trigonal Ge<sub>2</sub>Ir<sub>3</sub>SiTi<sub>3</sub> [P3, #143]; r2SCAN meta-GGA; near-Fermi-level density of states (DOS, window half-width ≈ 0.2 eV) 0.555 states/eV per atom
BaSrHf2O6 [P4/mmm], -1% uniaxial strain along [001]; SevenNet-l3i5 (machine-learned potential); total energy per atom referenced to zero strain 1.368 meV per atom; uniaxial stress (tension positive) -3.063 GPa
orthorhombic Mo<sub>2</sub>NbSe<sub>8</sub>W [Pmm2, #25], (010)-plane biaxial strain: +3%; GFN1-xTB (tight binding); near-Fermi-level density of states (DOS, window half-width ≈ 0.4 eV) 0.334 states/eV per atom; total energy per atom referenced to zero strain 16.25 meV per atom; average in-plane normal stress (+ tensile, − compressive) 4.193 GPa
orthorhombic CGe<sub>4</sub>Si<sub>5</sub> [Imm2, #44]; r2SCAN+rVV10; formation energy 0.13 eV per atom
CuAu-type Ga<sub>0.5</sub>In<sub>0.5</sub>As, under an applied pressure of 1.5 GPa; r2SCAN+rVV10; cell volume per atom 24.7 Å3/atom
HfTiSi2O8 [Immm]; GGA-PBE; m<sub>e</sub>* 0.80 m0
double perovskite Ba<sub>2</sub>CaO<sub>6</sub>Te; PET-OMat-S (machine-learned potential); longitudinal wave velocity of the polycrystalline aggregate 5.683 km s⁻¹; polycrystalline transverse sound velocity 3.288 km s⁻¹; θ<sub>D</sub> from elastic constants 436.9 K
tetragonal rutile tin dioxide, (110)-plane biaxial strain: +2.4%; GGA-PBEsol; total energy per atom referenced to zero strain 20.71 meV per atom; average in-plane normal stress (+ tensile, − compressive) 10.78 GPa
hexagonal ordered WS<sub>1.5</sub>Te<sub>0.5</sub> [P-6m2, #187], ordered P3m1 structure with 15% unlike-atom pairs; PBE+D3(BJ); formation energy -0.69 eV per atom
tetragonal AsKMg [P4/nmm, #129], (100)-plane biaxial strain: -1.5%; HSE06@PBE; calculated E<sub>gap</sub> 1.86 eV
GaAlP2 [R3m], -1.5% biaxial strain in the (11-20) plane; DFT-LDA; cell volume per atom 19.5 Å3/atom
orthorhombic AsGaInN [I2<sub>1</sub>2<sub>1</sub>2<sub>1</sub>, #24]; SevenNet-0 (machine-learned potential); G<sub>VRH</sub> 18.22 GPa; aggregate Young's modulus Y (VRH) 49.78 GPa; ν<sub>VRH</sub> 0.366; Vickers hardness (empirical model) 2.750 GPa; longitudinal wave velocity of the polycrystalline aggregate 3.857 km s⁻¹; polycrystalline transverse sound velocity 1.772 km s⁻¹
orthorhombic AlBN<sub>2</sub> [Pmc2<sub>1</sub>, #26]; GGA-PBEsol; calculated direct band gap 4.541 eV
rhombohedral ordered NaTa<sub>0.5</sub>Nb<sub>0.5</sub>O<sub>3</sub> [R3, #146]; HSE06@PBE; calculated direct band gap 4.559 eV
orthorhombic Fe<sub>3</sub>Ga<sub>6</sub>HfNb<sub>2</sub> [Immm, #71]; GGA-PBE; cell volume per atom 15.1 Å3/atom
tetragonal tantalum dioxyfluoride [P4/mmm, #123], [110] axis strained uniaxially by +0.75%; PET-OMAD-S (machine-learned potential); total energy per atom referenced to zero strain 0.525 meV per atom; uniaxial stress (tension positive) 1.492 GPa
indium monosulfide, freestanding sheet, +3% in-plane biaxial strain; HSE06@PBE; calculated direct band gap 2.273 eV
tetragonal AlIn<sub>5</sub>P<sub>6</sub> [P-4m2, #115]; vdW-DF (remark: doubtful: the result may owe much to the strain of another method's geometry); m<sub>e</sub>* 0.09 m0
tetragonal ordered W<sub>0.75</sub>Mo<sub>0.25</sub>O<sub>3</sub> [I4mm, #107], +2.4% biaxial strain in (001), no Poisson relaxation; GGA-PBEsol; mean nearest-neighbor separation 1.850 Å; shortest Mo–neighbor distance in the first coordination shell 1.741 Å; distance from molybdenum to the furthest atom in its first coordination sphere 1.935 Å
monoclinic CdO<sub>6</sub>Zn<sub>5</sub> [Cm, #8], [100] axis strained uniaxially by +1%; PET-OMAD-S (machine-learned potential); cell volume per atom 12.5 Å3/atom
ordered InSe<sub>0.5</sub>S<sub>0.5</sub>, freestanding sheet; PBE+D4; calculated E<sub>gap</sub> 1.71 eV
monoclinic ordered MgSn<sub>0.5</sub>Ge<sub>0.5</sub>O<sub>3</sub> [Cm, #8], (100)-plane biaxial strain: -0.5%; rigid-ion Morse (force field); total energy per atom referenced to zero strain 0.379 meV per atom; average in-plane normal stress (+ tensile, − compressive) -1.013 GPa
BeCdSi₂P₄ [I-4, No. 82], at 4 GPa; GGA-PBE; m<sub>e</sub>* 0.79 m0
monoclinic La<sub>2</sub>NiO<sub>6</sub>Sn [P2<sub>1</sub>/c, #14], ferromagnetic (001) planes stacked antiferromagnetically; PBEsol+U; highest spin magnetic moment among all atomic sites 1.790 μ_B
keatite (SiO2) [P43212]; SevenNet-l3i5 (machine-learned potential); formation energy -2.79 eV per atom [observed: SiO2 (alpha quartz, P3121): formation enthalpy = -910.94 kJ/mol]
tetragonal HgN<sub>2</sub>Zr<sub>2</sub> [P4mm, #99]; GGA-PBE; formation energy -0.79 eV per atom
HfMoO4 [Pc]; GGA-PBEsol; near-Fermi-level density of states (DOS, window half-width ≈ 0.4 eV) 0.388 states/eV per atom
rhombohedral Au<sub>7</sub>Rb<sub>4</sub>Sn<sub>2</sub> [R-3m, #166], (11-20)-plane biaxial strain: +2.25%; WC; calculated E<sub>gap</sub> 0.00 eV
cubic hafnium silicate [F-43m, #216]; HSE03; calculated direct band gap 6.064 eV
Ge [P63/mmc]; PET-OMAD-S (machine-learned potential) (remark: without LO-TO splitting); highest phonon wavenumber at q = 0 (without LO–TO splitting) 104 1/cm [observed: Ge (diamond, Fd-3m): highest zone-centre phonon = 300.7 cm⁻¹ (single crystal, 298 K, Raman scattering)]
B1 vanadium carbide; GGA-PBEsol; cell volume per atom 8.8 Å3/atom [observed: volume = 9.14 Å³/atom (diffraction)]
monoclinic O<sub>5</sub>SnW [Cm, #8], under an applied pressure of 5 GPa; r2SCAN meta-GGA; distance from tungsten to the furthest atom in its first coordination sphere 2.100 Å; relative volume change -3.777 %